Simulation summary

Formula	Symmetry	System	observed	Theory	Remark	Result
FeCo6	R-3	-	-	r2SCAN	-	bulk modulus K 209 GPa
InNi₃Sn₂	P6/mmm	u: 4.5, double counting: fixed, bands: pbesol, kelvin: 600	-	PBEsol+DMFT at 600 K with U = 4.5 eV and a fixed double counting, paramagnetic	-	charge gap of the paramagnetic DMFT solution 0.0 eV; DMFT mass renormalization 1.08; Sommerfeld parameter γ per f.u. in dynamical mean-field theory (DMFT) 4.5 mJ/(mol K²); DMFT long-time local moment along one axis in the paramagnetic state, maximum over sites 0.04 μ_B; largest unscreened (instantaneous) local moment along one axis within DMFT 0.95 μ_B
NaYMo2O8	I-4	-	-	r2SCAN	-	density 4.74 g/cc; energy above the convex hull of competing phases -29 meV/atom; energy of cohesion 5.89 eV atom⁻¹
realgar (arsenic monosulfide)	-	(120) facet	-	r2SCAN+rVV10	-	surface formation energy 0.19 J m⁻²
ScCu3Ga2	P6/mmm	-	-	r2SCAN	-	bulk modulus K 120 GPa
Al₂CoMn	P4/mmm	-	-	PBEsol+DMFT at 600 K with a fixed double counting, paramagnetic	-	charge gap of the paramagnetic DMFT solution 0.0 eV; largest unscreened (instantaneous) local moment along one axis within DMFT 2.86 μ_B; DMFT long-time local moment along one axis in the paramagnetic state, maximum over sites 2.40 μ_B
chalcopyrite magnesium silicon nitride	I4̄2d	-	MgSiN2 (Pna21): bulk modulus 184 GPa (powder)	r2SCAN	-	bulk modulus K 188 GPa
Cl₂Nd₂O₈Ti₃	Pbcn	-	-	r2SCAN+rVV10	4f moments left out	magnetic moment 0.00 μB per atom
MgTe₅Zn₄	P3m1	-	-	G₀W₀@HSE06	-	minimum direct G0W0 band gap (HSE06 starting point) 2.77 eV; excess of the smallest direct quasiparticle bandgap over the fundamental one in one-shot GW from HSE06 0.00 eV
Co₅MgY₁₂ (100)	Immm	-	-	r2SCAN	-	surface formation energy 1.00 J m⁻²
MgCdZn2Te4	I-42m	-	-	r2SCAN+rVV10	-	bulk modulus K 46 GPa
zinc pyroarsenate	C2/c	-	-	HSE06	-	calculated bandgap 4.25 eV